compound	symmetry	case	functional	remark	computed energy gap [eV]	measured
orthorhombic TiS3	#63	+0.75% biaxial strain in the (010) plane	DFT-LDA	doubtful: the gap is so narrow that the bands may be crossed or inverted	0.08	unstrained TiS3 (P21/m): band gap = 0.9 eV (77 K, photocurrent spectroscopy)
K2AgOBr	P4/mmm	on the lattice of K2NaOBr	HSE06 hybrid DFT	-	1.89	-
triclinic CsYIn2I5Br	#1	-	HSE06 hybrid DFT	-	2.83	-
Na2MgHgF6	R3	+0.5% uniaxial strain along [1-100]	HSE06 hybrid DFT	-	5.02	-
tetragonal Mo3Al2	#127	-	HSE06 hybrid DFT	-	0.00	-
monoclinic ordered In0.5Ga0.5N	#8	-	rev-vdW-DF2	-	0.42	In0.5Ga0.5N (alloy, wurtzite, P63mc): band gap = 1.75 eV (film, 295 K, optical absorption)
tetragonal YV2Ga2	#139	-	PBEsol+DMFT	-	0.00	-
trigonal MgZn2O3	#156	at 20 GPa	PBE0	-	3.98	MgZn2O3 (alloy, P63mc): band gap = 3.99 eV (film, optical transmission)
Pt2AsP3	P21	-	r2SCAN0	-	2.07	-
orthorhombic NbPt	#38	+1% uniaxial strain along [001]	HSE06 hybrid DFT	-	0.00	unstrained NbPt (phase not stated): band gap = 0 eV (a metal, no gap)
AlB4P5	R3m	-	HISS	doubtful	0.67	-
trigonal BaPBiO6	#149	-	AM05	-	1.12	-
rhombohedral Pb3Si4	#166	-	HSE06 hybrid DFT	-	0.00	-
monoclinic NiRhCu8	#10	-	PBEsol+SOC	-	0.00	-
tetragonal Sr4MgAg	#123	on the lattice of Ca4MgAg	HSE06 hybrid DFT	-	0.00	-
Mg2HgZn3Se6	P3m1	-	HSE06 hybrid DFT	-	1.42	-